First-principles data

compound; space group; system; functional; cell volume per atom [Å³ per atom]; measured
ZrZnAg; No. 129; -; SCAN+rVV10; 18; -
Ta2VCo3; No. 166; -; PET-OMat-S (machine-learned potential); 13; -
FePdCu2; No. 99; uniaxial strain ε = -1% along [100]; MACE-MPA-0 (machine-learned potential); 13; -
InAlO3; No. 148; -; LDA; 10; -
MgRh2ZnGa2; P-3m1; -; PET-MAD-S 1.6 (machine-learned potential); 14; -
ZrNi3Si2; No. 191; -; PBEsol; 13; -
rhombohedral KNbO3; R3m; -; PBEsol; 13; KNbO3 (P4mm): volume 12.98 Å³/atom (diffraction)
Bi2GeS; No. 122; -; HSE06; 35; -
ordered Sn0.5Ge0.5Se2; No. 12; under biaxial strain of -0.75% in the (100) plane; BEEF-vdW; 27; -
CsCa2InCl6; No. 146; -; LDA; 28; -
CuSn2; No. 225; -; vdW-DF2; 26; -
LaTeF; No. 12; -; r2SCAN; 29; -
Ta5Cr; No. 123; -; SevenNet-l3i5 (machine-learned potential); 17; -
HfNbCN; I41md; -; HSE06; 11; -
MgTl2SiTe4; No. 121; -; LDA; 29; -
TiO2-II; No. 60; -; PBEsol; 10; TiO2 (P42/mnm): volume 10.41 Å³/atom (diffraction)